perovskite potassium magnesium fluoride (space group No. 221) / PET-OMAD, Reuss's bound at 300 K, on a structure that the potential relaxed and DFT didn't / bulk modulus B: 66 GPa [expt.: bulk modulus 75.1 GPa (adiabatic)]
rock salt europium telluride / revPBE / bulk modulus B: 30 GPa [expt.: bulk modulus 40 GPa (298 K)]
Y3Ga5O12 (space group Ia-3d) / r2SCAN0 / bulk modulus B: 188 GPa [expt.: bulk modulus 175 GPa (garnet, single crystal, from measured elastic constants, Brillouin scattering)]
Be2C (space group Fm-3m) / MS2 / bulk modulus B: 212 GPa
orthorhombic samarium aluminate / PBE0 / bulk modulus B: 198 GPa [expt.: bulk modulus 198 GPa (orthorhombic perovskite, Brillouin scattering)]
rutile cobalt(II) fluoride / PBE0 / bulk modulus B: 109 GPa [expt.: bulk modulus 102 GPa]
Cr2O3 (space group R-3c) / vdW-DF3-opt2 / bulk modulus B: 216 GPa [expt.: bulk modulus 231 GPa (eskolaite, isothermal, high-pressure XRD)]
zircon-type terbium phosphate / AM05, Reuss's bound, as under hydrostatic pressure / bulk modulus B: 138 GPa
tetragonal barium molybdate / PBE0 / bulk modulus B: 60 GPa [expt.: bulk modulus 56 GPa (scheelite, high-pressure synchrotron powder X-ray diffraction)]
ferrosilite (ferrous metasilicate) (space group No. 61) / r2SCAN, Reuss's bound, as under hydrostatic pressure / bulk modulus B: 84 GPa [expt.: bulk modulus 101 GPa (ferrosilite, 298 K, adiabatic, Voigt-Reuss-Hill average)]
defect stannite In<sub>2</sub>HgTe<sub>4</sub> / vdW-DF3-opt2 / bulk modulus B: 28 GPa [expt.: bulk modulus 29.9 GPa (defect stannite, single crystal, 77 K, ultrasonic)]
BiCuOSe (space group P4/nmm) / vdW-DF3-opt2 / bulk modulus B: 82 GPa [expt.: bulk modulus 83 GPa (powder, synchrotron XRD in diamond anvil cell)]
szomolnokite (FeSO4·H2O) (space group C2/c) / r2SCAN+rVV10 / bulk modulus B: 57 GPa [expt.: bulk modulus 45.2 GPa (high-pressure XRD)]
eulytine (bismuth orthosilicate) / revPBE+D3 / bulk modulus B: 67 GPa
body-centered cubic potassium / revPBE+D3 / bulk modulus B: 4 GPa [expt.: bulk modulus 3.4 GPa (from measured elastic constants)]
rock salt lead selenide / rVV10 / bulk modulus B: 49 GPa [expt.: bulk modulus 48.5 GPa]